Computed values

DFT-PBEsol run on VMnIrRh (space group Pmmm, orthorhombic) (remark: doubtful) finished: electronic DOS in a window of about ±0.2 eV centered on the Fermi energy = 0.833 states/eV per atom, average Fermi velocity = 4.171 10⁵ m/s, spin polarisation in the vicinity of the Fermi level = -32.39 %, isotropic shear modulus μ (Hill approximation) = 152.0 GPa, polycrystalline Young's modulus (Hill) = 382.5 GPa, highest spin moment of any atom = 2.168 μ_B
DFT-PBEsol run on Cs₃SbO₄ (space group Imm2, orthorhombic) finished: atomic volume = 25.9 Å³ per atom
EAM (force field) run on Co₅PtPdNi₃ (space group Amm2, orthorhombic) finished: bulk modulus B = 181 GPa
GAM run on Hg₂Zn₂STe₃ (space group Pmmm, orthorhombic) finished: electronic DOS in a window of about ±0.2 eV centered on the Fermi energy = 0.377 states/eV per atom
SevenNet-l3i5 (machine-learned potential) run on PbNiC2O6 (space group R-3m) finished: softest optical mode frequency at q = 0 (negative if unstable) = -177.0 cm-1
DD-PBE0 run on ethenetetracarbonitrile (space group P-43m, cubic) finished: calculated energy band gap = 5.67 eV
rVV10 run on Zn₄AtI₇ (space group Cm, monoclinic) finished: calculated energy band gap = 1.27 eV
GW (G₀W₀@HSE06) run on AlN (space group F-43m), at 12 GPa finished: calculated energy band gap = 5.44 eV [experiment: AlN (zincblende, F-43m) at ambient pressure: band gap = 5.34 eV]
hybrid DFT (HSE06) run on Fe3Ni2 (space group P4/mmm) finished: net magnetic moment μ = 2.08 Bohr magnetons per atom [experiment: Fe0.6Ni0.4 (alloy, Fm-3m): saturation moment per atom = 1.78 μB (magnetisation)]
BEEF-vdW run on La₆Co₂Pd (space group P-31m, trigonal), P-31m ordering, 33% unlike pairs finished: E_f = -0.19 eV per atom
hybrid DFT (HSE06) run on SnGeSe4 (space group P-42c) finished: electron effective mass = 0.18 m_e
hybrid DFT (HSE06) run on Mn2FePb3 (space group Cmmm), on the lattice of Mn2FeSn3 finished: calculated energy band gap = 0.00 eV
DFT (r2SCAN) run on MgHgSe₂ (space group Pm, monoclinic) finished: atomic volume = 27.8 Å³ per atom
DFT (r2SCAN) run on barium molybdate(VI) (space group I4₁/a, tetragonal), at 16 GPa finished: electron effective mass = 1.97 m_e
DFT-PBEsol run on Ga₂Al₂AsSb₃ (space group Fmm2, orthorhombic), ordered, space group Amm2 finished: E_f = -0.16 eV per atom
SOGGA run on BaGeBr6 (space group Fm-3m) finished: atomic volume = 43.5 Å³ per atom
vdW-DF3-opt2 run on MgLaNi₂Ga₂ (space group P-3m1, trigonal), +2.4% biaxial strain parallel to (0001) (remark: doubtful) finished: energy difference ΔE with respect to the unstrained lattice = 11.74 meV atom⁻¹
DFT-PBEsol run on LaRuIrAsP (space group Imm2) finished: atomic volume = 18.1 Å³ per atom
hybrid DFT (HSE06) run on RhCuAl4 (space group C2/m) finished: E_f = -0.50 eV per atom
DFT (r2SCAN) run on W2IrPtNi2 (space group P4mm) finished: bulk modulus B = 281 GPa
PBEsol+DMFT run on TaCo2 (space group Fd-3m), -4.5% uniaxial strain along [111] finished: largest long-lived d-shell local moment in the paramagnetic state = 0.297 μ_B, maximum equal-time d-shell moment = 1.478 μ_B, quasiparticle mass enhancement = 1.364
GAM run on rock-salt GaP (space group Fm-3m) finished: bulk modulus B = 72 GPa [experiment: GaP (F-43m): bulk modulus = 88.7 GPa]
DFT-PBEsol run on NiAuAgIn (space group I-4m2, tetragonal), at 6 GPa finished: atomic volume = 15.4 Å³ per atom
DFT-PBEsol run on cuprous aluminum tetrabromide (space group I-4, tetragonal), constrained to the CuGaBr₄ lattice finished: isotropic shear modulus μ (Hill approximation) = 6.69 GPa, polycrystalline Young's modulus (Hill) = 15.80 GPa, elastic stiffness c11 = 13.45 GPa, elastic stiffness c12 = 1.26 GPa, elastic stiffness c13 = 7.99 GPa
SG4 run on GaAlAsSb (space group Pmc2₁, orthorhombic) (remark: without LO-TO splitting) finished: highest optical phonon frequency at Γ = 351 cm-1
PET-OMAD-S (machine-learned potential) run on Ru3Pd3Al5Sn (space group Cmm2) finished: atomic volume = 14.1 Å³ per atom
r²SCAN+D3(BJ) run on C₂₂H₁₆N₂ (space group P2₁/c, monoclinic), at 0.5 GPa finished: atomic volume = 9.4 Å³ per atom [experiment: C22H16N2 (P21/c) at ambient pressure: volume = 10.29 Å³/atom (120 K, diffraction)]
DFT (r2SCAN) run on YTiF₆ (space group Fm-3m, cubic), +0.5% biaxial strain parallel to (110) (remark: doubtful: the run may have ended in a false, metastable or unconverged electronic or spin state) finished: mean nearest-neighbour distance = 1.998 Å, shortest F–neighbor distance in the first coordination shell = 1.970 Å, maximum distance from F to its first-shell neighbors = 2.184 Å, strain component in the direction normal to (110) = -0.464 %
DFT (r2SCAN) run on Sc₄ZrAg₅ (space group P4/mmm, tetragonal) finished: atomic volume = 20.0 Å³ per atom
r²SCAN+rVV10 run on SrMgPF (space group P4/nmm) finished: bulk modulus B = 59 GPa
hybrid DFT (HSE06) run on Zr4AsSe5 (space group C2/m) finished: electronic DOS in a window of about ±0.2 eV centered on the Fermi energy = 0.306 states/eV per atom
DFT-PBEsol run on sodium indate (space group R-3m, rhombohedral) finished: softest optical mode frequency at q = 0 (negative if unstable) = 146.6 cm-1, mean clamped-ion dielectric constant = 3.916, mean long-wavelength refractive index = 1.979, birefringence Δn (n_e − n_o) = -0.234